DFT results

When SnBaO3 (Pm-3m) is measured, the bulk modulus is 146 GPa (cubic, ceramic). At the AFQMC, under hydrostatic pressure level, cubic SnBaO<sub>3</sub> (space group Pm-3m) (on the r2SCAN structure) (remark: in a supercell of 10 atoms, carried to the infinite crystal by the RPA) shows a bulk modulus B<sub>0</sub> of 164 GPa.
In experiments on CePO4 (P21/c), the bulk modulus is 121 GPa (polycrystal). At the PBE, Reuss's bound, as under hydrostatic pressure level, CePO<sub>4</sub> (space group P2<sub>1</sub>/c) shows a bulk modulus B<sub>0</sub> of 100 GPa.
Experiment gives NiFe2O4 (trevorite, Fd-3m) a bulk modulus of 182.3 GPa (adiabatic, ultrasonic). At the PBE+D3 level, inverse spinel NiFe2O4 (space group Imma) (remark: D3 may have made this false) shows a bulk modulus B<sub>0</sub> of 183 GPa.
In the lab, OsB2 (Pmmn) shows a bulk modulus of 365 GPa (X-ray diffraction under pressure). At the rev-vdW-DF2 level, orthorhombic OsB2 (space group Pmmn) shows a bulk modulus B<sub>0</sub> of 315 GPa.
Measurements on V3Si (Pm-3n) find a bulk modulus of 176.37 GPa (298 K, adiabatic). At the r2SCAN+D4 level, A15 V<sub>3</sub>Si shows a bulk modulus B<sub>0</sub> of 210 GPa.
When NbN (Fm-3m) is measured, the bulk modulus is 348 GPa. According to HSE06+D3, NbN (space group Fm-3m) has a bulk modulus B<sub>0</sub> of 372 GPa.
Experimentally, WMgO4 (P2/c) has a bulk modulus of 144 GPa (single crystal, high-pressure single-crystal diffraction of Macavei and Schulz). At the PBE level, wolframite-type WMgO<sub>4</sub> shows a bulk modulus B<sub>0</sub> of 132 GPa.
In the lab, Bi2Ga4O9 (Pbam) shows a bulk modulus of 102 GPa (synchrotron powder XRD in diamond anvil cell). According to AM05, Bi2Ga4O9 (space group Pbam) has a bulk modulus B<sub>0</sub> of 90 GPa.
At the revPBE level, half-Heusler CoTiSb shows a bulk modulus B<sub>0</sub> of 135 GPa.
Experiment gives Rh (Fm-3m) a bulk modulus of 271 GPa (fcc). According to r2SCAN, Rh (space group Fm-3m) has a bulk modulus B<sub>0</sub> of 282 GPa.
In the lab, CaWO4 (I41/a) shows a bulk modulus of 78 GPa. At the r2SCANh level, CaWO4 (space group I41/a) shows a bulk modulus B<sub>0</sub> of 86 GPa.
As measured, VBiO4 (C2/c) has a bulk modulus of 150 GPa. According to r2SCANh, Reuss's bound, as under hydrostatic pressure, tetragonal zircon VBiO<sub>4</sub> has a bulk modulus B<sub>0</sub> of 124 GPa.
At the PBE+D3 level, Li<sub>2</sub>B<sub>4</sub>O<sub>7</sub> (space group I4<sub>1</sub>cd) shows a bulk modulus B<sub>0</sub> of 38 GPa.
Experimentally, Au (Fm-3m) has a bulk modulus of 171.7 GPa (298 K, adiabatic, from single-crystal constants). At the r2SCAN0 level, fcc Au shows a bulk modulus B<sub>0</sub> of 153 GPa.
According to optB88-vdW, eulytite-type Bi<sub>4</sub>Ge<sub>3</sub>O<sub>12</sub> has a bulk modulus B<sub>0</sub> of 58 GPa.
Measurements on CaB6 (Pm-3m) find a bulk modulus of 170 GPa (powder, synchrotron XRD in a diamond anvil cell at room temperature). At the HSE06 level, CaB<sub>6</sub> (space group Pm-3m) shows a bulk modulus B<sub>0</sub> of 156 GPa.
Experiment gives SnS2 (P-3m1) a bulk modulus of 27.9 GPa. According to SCAN, Reuss's bound, as under hydrostatic pressure, 2H-SnS<sub>2</sub> has a bulk modulus B<sub>0</sub> of 18 GPa.
According to HSEsol, MnNaF<sub>3</sub> (space group Pnma) has a bulk modulus B<sub>0</sub> of 68 GPa.
Experiment gives Cd2SiO4 (Fddd) a bulk modulus of 119.5 GPa (thenardite structure, high-pressure structure refinement). At the vdW-DF-cx, Reuss's bound, as under hydrostatic pressure level, thenardite-type Cd<sub>2</sub>SiO<sub>4</sub> shows a bulk modulus B<sub>0</sub> of 117 GPa.
Experimentally, CoBr2 (P-3m1) has a bulk modulus of 24.9 GPa. According to rVV10, CoBr<sub>2</sub> (space group P-3m1) has a bulk modulus B<sub>0</sub> of 27 GPa.
At the AFQMC, under hydrostatic pressure level, KAl<sub>3</sub>S<sub>2</sub>O<sub>14</sub>H<sub>6</sub> (space group R-3m) (on the r2SCAN structure) (remark: in a supercell of 26 atoms, carried to the infinite crystal by the RPA) shows a bulk modulus B<sub>0</sub> of 61 GPa.
In experiments on NbC (Fm-3m), the bulk modulus is 296 GPa. At the HSE06 level, rock-salt NbC (space group Fm-3m) shows a bulk modulus B<sub>0</sub> of 332 GPa.
Measurements on Ta2AlC (P63/mmc) find a bulk modulus of 251 GPa (MAX phase). At the OFR2 level, Ta2AlC MAX phase (space group P63/mmc) shows a bulk modulus B<sub>0</sub> of 206 GPa.
At the r2SCAN+rVV10 level, Zn<sub>2</sub>Ca (space group Imma) shows a bulk modulus B<sub>0</sub> of 52 GPa.